DFT results

| compound | space group | case | lab value | functional | remark | result |
|---|---|---|---|---|---|---|
| Rb2Pb2AsBi | P3m1 | - | - | DFT-PBEsol | - | ΘD (elastic) 130.5 K |
| B2AsP | P-4m2 | 1 + 1 superlattice | - | DFT-HSE06 | - | atomic volume 12.5 Å3/atom |
| DyGdH6 | P-6m2, no. 187 | 1 + 1 superlattice | - | DFT-PBEsol | - | atomic volume 9.4 Å3/atom |
| CuNi5Sb2 | R-3m, no. 166 | - | - | DFT-r2SCAN | - | unit cell dimension a 4.163 angstrom; lattice parameter c 20.46 angstrom; D_calc 9.742 g cm⁻³; average distance from each atom to its closest neighbor 2.536 angstrom; avg. distance from Sb to its 8 NNs 2.553 angstrom |
| WO3 | P63 | - | WO3 (P21/c): volume = 13.24 Å³/atom (diffraction) | PET-MAD-S 1.6 (machine-learned potential) | - | atomic volume 12.0 Å3/atom |
| FeSrO2 | Cmcm, no. 63 | - | FeSrO2 (P4/mmm): ordered moment = 3.6 μB (for Fe, 10 K, neutron powder diffraction) | DFT-HSE06 | - | largest atomic spin magnetic moment 3.523 μ_B |
| HfFeZn2Ag2 | P-4m2 | 2 + 2 superlattice | - | MGGAC | - | computed band-gap energy 0.00 eV |
| cubic perovskite NbSrO3 | - | - | - | DFT-r2SCAN | - | electronic density of states near the Fermi level (within about 0.4 eV) 0.244 states/eV per atom |
| LuScSe4 | P4mm | 1 + 1 superlattice | - | MS0 | doubtful: it includes the strain energy of another functional's geometry | formation energy from the elements -1.43 eV atom⁻¹ |
| V2IrRh | Cmmm | 1 + 1 superlattice | - | PET-OMat-S (machine-learned potential) | - | atomic volume 13.8 Å3/atom |
| SnCo2Ca2Si | P21/m, no. 11 | 2 + 2 superlattice | - | MACE-MPA-0 (machine-learned potential) | - | formation energy from the elements -0.43 eV atom⁻¹ |
| Co10CuPd | P-6m2 | 1 + 1 superlattice | - | SevenNet-l3i5 (machine-learned potential) | - | atomic volume 11.5 Å3/atom |
| K6OSeS | P3m1, no. 156 | 1 + 1 superlattice | - | mBJ | - | median optical transition energy 7.864 eV |
| GaNi2Ba | R-3m, no. 166 | - | - | DFT-r2SCAN | - | atomic volume 20.8 Å3/atom |
| RhAl2 | Fm-3m | - | - | DFT-r2SCAN | - | D_calc 5.267 g cm⁻³; average distance from each atom to its closest neighbor 2.523 angstrom; unit cell dimension a 5.827 angstrom; avg. distance from Rh to its 8 NNs 2.523 angstrom |
| Sc4Ag2MgCu | C2/m | 2 + 2 superlattice | - | DFT-r2SCAN | - | atomic volume 19.9 Å3/atom |